Within r2SCAN meta-GGA, La4Ni4Ge2AsP (Imm2) (+2.4% uniaxial strain along [010], other dimensions held) is found to have an electronic density of states near the Fermi level (within about 0.4 eV) of 0.664 states/eV per atom, a ΔE vs. the undeformed cell of 4.850 meV/atom and a longitudinal stress in uniaxial tension (+) or compression (−) of 3.200 GPa. Within RPA@r2SCAN, KInO2 (R-3m) (remark: doubtful: it includes the strain energy of another functional's geometry) is found to have a ΔE$_f$ of -1.52 eV/atom. Within PBEsol+DMFT, V$_2$Cr$_2$Al$_5$ (Immm, orthorhombic) (+2% biaxial strain in (001), no Poisson relaxation) is found to have a theoretical energy gap of 0.00 eV. KCaHgSb (P-43m, cubic) (using the KBaHgSb cell parameters) was studied in GGA-PBEsol, where its theoretical energy gap equals 0.92 eV. Within GGA-PBEsol, ordered TiPdSi$_{0.5}$Ge$_{0.5}$ (P2$_1$/m, monoclinic) (8 GPa) is found to have a volume per atom of 14.2 Å^3/atom. LaYFe$_2$CSi$_2$ (Cm, monoclinic) (+1.2% [010] uniaxial strain) was studied in r2SCAN meta-GGA, where its electronic density of states near the Fermi level (within about 0.2 eV) equals 0.423 states/eV per atom, its ΔE vs. the undeformed cell equals 1.495 meV/atom and its longitudinal stress in uniaxial tension (+) or compression (−) equals 2.353 GPa. Within HSE06 hybrid DFT, C4H12Cl2CoN20 (P4nc) (at 4 GPa) is found to have a net magnetization of 0.03 μB/atom. Cd$_3$STe$_2$ (Imm2, orthorhombic) (-1% isotropic strain within the (001) plane) was studied in r2SCAN+rVV10, where its average electron effective mass equals 0.10 m0. MoCrSb$_4$ (Cm, monoclinic) (+2.4% biaxial strain in (001), no Poisson relaxation) was studied in GGA-PBEsol, where its net magnetization equals 0.00 μB/atom. α-MnMoO4-type CrVO$_4$ was studied in r2SCAN meta-GGA, where its volume per atom equals 11.8 Å^3/atom. Experimentally, CrVO4 (C2/m) has a volume of 11.66 Å³/atom (293 K, diffraction). SrCo$_3$ (R-3m, rhombohedral) (using the SrCu$_3$ cell parameters) was studied in r2SCAN meta-GGA, where its net magnetization equals 1.14 μB/atom. ordered Pb$_2$Cu$_2$Te$_{0.5}$S$_{0.5}$Se$_2$ (P-1, triclinic) was studied in MACE-MPA-0 (machine-learned potential), where its lowest optical-branch frequency at the BZ center (negative for an imaginary mode) equals 18.74 cm^-1. La$_2$Ag$_4$Al$_3$Si (P-4m2, tetragonal) was studied in rVV10 (remark: doubtful), where its electronic density of states near the Fermi level (within about 0.2 eV) equals 0.627 states/eV per atom. InSn (P-6m2, hexagonal) was studied in MS-PBEl, where its ΔE$_f$ equals 0.03 eV/atom. Within M06-SX, CuGaSe2 (P42/m) is found to have a theoretical energy gap of 3.53 eV. In experiments on CuGaSe2 (chalcopyrite), the band gap is 1.7 eV (direct, approximate). NbS2 (Pa-3) was studied in DFT-LDA, where its electronic density of states near the Fermi level (within about 0.4 eV) equals 0.931 states/eV per atom, its total-energy difference E − E_R3m equals 413.4 meV/atom, its Hill-averaged shear modulus G$_H$ equals 29.04 GPa, its modulus of elasticity (Hill average) equals 81.40 GPa, its Poisson's ratio (Voigt–Reuss–Hill average) equals 0.402 and its longitudinal wave speed c$_L$ in a polycrystal equals 6.042 km/s.